Within GGA-PBE, Zr₅C₂N₃ (C2/m, monoclinic) (+0.75% [100] uniaxial strain) is found to have a density of electronic states g(E) within roughly 0.2 eV on either side of the Fermi level of 0.282 states/eV per atom.

GeBi₃SbTe₇ (P3m1, trigonal) (at a pressure of 4 GPa) was studied in DFT-LDA (remark: doubtful: the gap is so narrow that the bands may be inverted), where its me* equals 0.05 m_0.

KRbH₂ (P4/mmm, tetragonal) was studied in r²SCAN, where its bulk modulus K equals 16 GPa.

Hg₄PbSiP₄ (Amm2, orthorhombic) was studied in r²SCAN (remark: doubtful), where its density of electronic states g(E) within roughly 0.2 eV on either side of the Fermi level equals 0.282 states/eV per atom.

Sb₂Te (Cmce, orthorhombic) (at a pressure of 6 GPa) was studied in GGA-PBEsol, where its density of electronic states g(E) within roughly 0.4 eV on either side of the Fermi level equals 0.419 states/eV per atom.

In₂Sb₂SeTe₅ (Cm, monoclinic) was studied in PBE+D3(BJ), where its average distance from the In site to its 5 nearest neighbors equals 3.024 Å.

Within DFT-LDA, ZnO (P4₂/mnm, tetragonal) is found to have a bulk modulus K of 149 GPa. Measurements on ZnO (zincite, P63mc) find a bulk modulus of 143.5 GPa (single crystal, 298 K, adiabatic).

Within HSE06@PBE, w-BN (P6₃mc, hexagonal) (-2% [11-20] uniaxial strain) is found to have a computed Eg (direct) of 9.891 eV. Measurements on BN (hexagonal (h-BN), P63/mmc) find a smallest direct gap of 6.4 eV (film, 300 K, photocurrent spectroscopy).

Within GGA-PBEsol, InGaNAs (Pmm2, orthorhombic) (remark: without LO-TO splitting) is found to have an ω_max(Γ) of 442 1/cm.

Within PET-MAD-S 1.6+D3(BJ) (machine-learned potential), Cu2Al2S3Se (C2) is found to have a frequency of the lowest Γ-point optical mode (negative values denote imaginary frequencies) of 63.80 1/cm.

EuGaO₃ (C2/m, monoclinic) was studied in GGA-PBEsol, where its density of electronic states g(E) within roughly 0.2 eV on either side of the Fermi level equals 0.881 states/eV per atom, its spin polarization near the Fermi level equals 100 %, its arithmetic mean of the Voigt and Reuss shear moduli equals 49.44 GPa, its polycrystalline Young's modulus (Hill) equals 132.2 GPa and its maximum atom-resolved spin moment equals 5.962 Bohr magnetons.

Within GW (G₀W₀@PBE), Zn3SeTe2 (I-4m2) is found to have a computed bandgap of 1.94 eV.